CaSc2ZrO6 [P2_1/c], (010) surface, 5.1 Å film by PBEsol → electron affinity 1.74 eV
w-BN [P6_3mc], (10-10) surface, 4.4 Å film by HSE06 → electron affinity 1.01 eV; vs experimental value: BN (cubic, F-43m): electron affinity -0.3 eV
cubic Ag2O [Pn-3m], (111) surface, 5.4 Å film by HSE06 → electron affinity 4.37 eV
SnCd2Te3 [I4/mmm], (100) surface, 4.4 Å film by PBE → electron affinity 4.05 eV
3R-MoTe2 [R3m], sheet, 2 layers by r2SCAN+rVV10 (remark: doubtful) → electron affinity 3.98 eV; vs experimental value: MoTe2 (P63/mmc): electron affinity 4.14 eV (film, 5.6 nm, UPS valence edge combined with the Tauc gap)
WMoTe4 [Pmmn], two-dimensional crystal, 1 layer by r²SCAN → electron affinity 3.69 eV
α-Hg2MoO4, two-dimensional crystal, 2 layers by rev-vdW-DF2 → electron affinity 5.11 eV
PbSeO3 [P21/m], sheet, 1 layer by rev-vdW-DF2 → electron affinity 2.53 eV
GaSe, two-dimensional crystal by PBE → electron affinity 4.00 eV
Sb2Se3 [Pnma], two-dimensional crystal, 2 layers by PBE0@PBE → electron affinity 3.77 eV; vs experimental value: Sb2Se3 (Pnma): electron affinity 4.15 eV
rock-salt PbSe [Fm-3m], (001) surface, 15.3 Å film by SCAN → electron affinity 3.71 eV; vs experimental value: PbSe (Fm-3m): electron affinity 4.2 eV
SrCaTe2 [P4/mmm], (110) surface, 19.4 Å film by LAK → electron affinity 2.51 eV
1T-HfS2 [P-3m1], sheet, 4 layers by HSE06 → electron affinity 4.98 eV
In3NPAs [P3m1], (11-20) surface, 6.0 Å film by PBEsol → electron affinity 4.51 eV
Ga5AsSb4 [I-4m2], (100) surface, 8.7 Å film by PBE → electron affinity 4.14 eV
zinc-blende AlAs [F-43m], (110) surface, 4.1 Å film by HSEsol → electron affinity 3.53 eV; vs experimental value: AlAs (F-43m): electron affinity 3.5 eV (approximate value)
PtSSe, two-dimensional crystal by PBEsol (remark: doubtful) → electron affinity 4.10 eV
β-ZrNCl, two-dimensional crystal, 1 layer by rev-vdW-DF2 → electron affinity 4.94 eV
InGaN2 [P3m1], (11-20) surface, 10.1 Å film by PBEsol → electron affinity 4.69 eV
scheelite-type ZrSiO4, (101) surface, 12.9 Å film by optB86b-vdW → electron affinity 2.50 eV
In2CS [P3m1], (11-20) surface, 7.6 Å film by HSE06 → electron affinity 4.10 eV
BiSbTe3, two-dimensional crystal by PBEsol → electron affinity 4.52 eV
Hf3ZrSe8 [C2/m], sheet, 1 layer by LDA → electron affinity 5.30 eV
TaNbO5 [P2_1/m], (010) surface, 9.6 Å film by PBEsol → electron affinity 4.15 eV